SnCs2I6 (Fm-3m) by BEEF-vdW => volume 50.4 Å³/atom [measured: volume 43.67 Å³/atom (293 K, diffraction)]
Co3LuB2 (P6/mmm) by r2SCAN+rVV10 => local spin moment on Co 0.56 Bohr magnetons
Na3Sn2ClF6 (R-3c) by HSEsol => volume 16.7 Å³/atom
Mn3O4 (I41/amd) by HSE06+D3 (remark: D3 may have made this false) => volume 11.0 Å³/atom [measured: volume 11.22 Å³/atom (diffraction)]
chalcopyrite FeAgSe2 by HSEsol => local spin moment on Fe 3.68 Bohr magnetons
tetragonal Nb5Ge3 by r2SCAN+rVV10 => magnetic moment per atom 0.00 μ_B/atom
HfCs2F6 (P-3m1) by PBE+D3 (remark: the highest of several in any direction) => zone-centre longitudinal optic mode frequency 512 1/cm
DyNiSb (F-43m) by rev-vdW-DF2 => volume 20.9 Å³/atom [measured: volume 20.92 Å³/atom (diffraction)]
chalcopyrite GaCuS2 (I-42d) by PBE0 => static relative permittivity 8.6 [measured: static permittivity 7.6]
yellow InCl by r2SCANh => volume 29.7 Å³/atom [measured: volume 29.56 Å³/atom (diffraction)]
Ta2Mn3O8 (I41/a) by AM05 (remark: in its own antiferromagnetic order) => magnetic moment per atom 0.00 μ_B/atom
rock-salt TiC by r2SCAN+rVV10 => ΔH_f -1.01 eV atom⁻¹ [measured: formation enthalpy -184.1 kJ/mol (298.15 K, oxygen bomb calorimetry)]
beta-MnS by RPBE => lattice constant a 5.578 Å [measured: a = 5.59 Å (B3)]
PbLi2GeS4 (I-42m), r²SCAN-relaxed geometry by evGW0 => calculated band gap 3.64 eV [measured: optical gap 2.41 eV (reported as an indirect gap, at an unstated temperature)]
ordered Mg0.75Cd0.25 (P63/mmc) by PBE+D3 => longitudinal sound velocity 4.62 km/s, transverse acoustic velocity 2.60 km/s, Debye temperature T_D 313 K [measured: Debye temperature 290 K]
TiBa2Ge2O8 (Cmm2) by PBE+D3 (remark: of the electrons alone, at long wavelengths) => index of refraction (n) 1.87, optical anisotropy Δn 0.0442